Simulation summary

Q: What does r2SCAN give for CeBN2 [P-1]?
A: The cell volume per atom is 12.3 Å^3/atom.
In experiments on CeBN2 (P-1), the volume is 12.31 Å³/atom (diffraction).